SrAgPd2Ga (I-4m2) by WC => calculated electronic band gap 0.00 eV
BaN2SrZn (No. 107) by PBEsol => single-crystal elastic constant C13 44.20 GPa, single-crystal elastic constant C33 145.7 GPa, single-crystal elastic constant C44 17.65 GPa, Poisson's ratio (Voigt–Reuss–Hill average) 0.304, longitudinal sound speed in the polycrystalline material 4.435 km/s, speed of sound (shear waves, polycrystal) 2.352 km/s
Ga2Te3 (I41md), +1.5% biaxial strain in the (001) plane, other dimensions held by r2SCAN => static k value 9.2
Heusler Co2FeSn by r2SCAN (remark: without LO-TO splitting) => ω_max(Γ) 233 cm-1
CdHgO2 (No. 59) by r²SCAN+D3(BJ) => volume 13.5 Å³ per atom [measured: CdHgO2 (C2/m): volume = 15.04 Å³/atom (diffraction)]
BaSrSi4 (Immm) by PET-OMat-S (machine-learned potential) => volume 24.3 Å³ per atom
La2In3Ge (Pmm2) by PET-MAD-S 1.6 (machine-learned potential) (remark: without LO-TO splitting) => ω_max(Γ) 199 cm-1
C2Hf2Nb (No. 166) by PET-OMAD-S (machine-learned potential) => lowest Γ-point phonon frequency excluding acoustic modes (imaginary reported as negative) 106.6 cm-1
chalcopyrite CuGaSe2 (No. 122) by PET-MAD-S 1.6 (machine-learned potential) => ΔH_f -0.58 eV/atom [measured: formation enthalpy = -316.6 kJ/mol]
KAcPb2Se4 (I4/mmm) by HISS+SOC => calculated lowest direct band-gap energy E_dir 0.798 eV
AsGa3InN3 (No. 156) by MACE-MPA-0 (machine-learned potential) => volume 17.0 Å³ per atom
alpha-SSn, under biaxial strain of +3% in the (001) plane by HISS (remark: without LO-TO splitting) => ω_max(Γ) 313 cm-1
Ti2ReB2 (P4/mbm) by BEEF-vdW => DOS within ~0.2 eV of E_F 0.261 states/eV per atom
Al2Ga3P3Sb2 (No. 44), under biaxial strain of -1% in the (001) plane by PBE0 => calculated lowest direct band-gap energy E_dir 1.749 eV
BCo2 (No. 12) by HSE06 => calculated electronic band gap 0.00 eV [measured: BCo2 (I4/mcm): band gap = 0 eV (a metal, no gap)]
Al2BiInP2 (No. 119), with the lattice vectors of InAl2P2Sb by CAM-B3LYP => calculated lowest direct band-gap energy E_dir 3.985 eV
BiO5V (No. 15) by r2SCAN => lattice parameter a 7.248 Å, b lattice parameter 8.917 Å, length of lattice vector c 7.473 Å, calculated density 5.136 g cm⁻³, mean nearest-neighbor separation 1.803 Å, interaxial angle β in the conventional cell 114.5 °
Se2Si (No. 182) by LDA (remark: doubtful: the gap is so narrow that the bands may be crossed or inverted) => calculated electronic band gap 0.12 eV [measured: Se2Si (phase not stated): band gap = 2.4 eV]
AuBiLaNa (No. 216) by PET-OMat-S (machine-learned potential) => volume 28.2 Å³ per atom
B2S6SiSr (No. 1) by PBEsol => calculated lowest direct band-gap energy E_dir 2.586 eV
Bi4SSeTe4 (No. 10) by LDA => volume 30.7 Å³ per atom
PdPtTi (No. 194) by LDA => ΔH_f -0.79 eV/atom
HfSnO4 (Cmmm) by r2SCAN => volume 12.4 Å³ per atom
AgLaOSe (No. 129) by HSE06 => lowest Γ-point phonon frequency excluding acoustic modes (imaginary reported as negative) 43.75 cm-1
FNSr2 (No. 166) by PBEsol => electron effective mass 0.33 mₑ
In2O2Sn5Ti (No. 139) by PBEsol+DMFT => long-time d-shell moment in the paramagnet (maximum over sites) 0.324 μB, largest instantaneous d-shell magnetic moment 1.452 μB, quasi-particle mass in units of the bare band mass 1.169
Al2GaGe (No. 160) by HSE06 => calculated electronic band gap 0.00 eV
Al3As2N (No. 44) by HISS => calculated electronic band gap 0.88 eV
Cl4Cs2FZn (No. 123) by r2SCAN => ΔH_f -1.76 eV/atom
Ag2CaGa (No. 166) by HSE06 => Debye temperature from elastic constants 227.1 K
AlPdPt2 (No. 69) by SOGGA => volume 14.3 Å³ per atom
BaCu2Sr (No. 123) by rSCAN => DOS within ~0.2 eV of E_F 0.772 states/eV per atom, Fermi-surface average of v_F 4.616 10⁵ m/s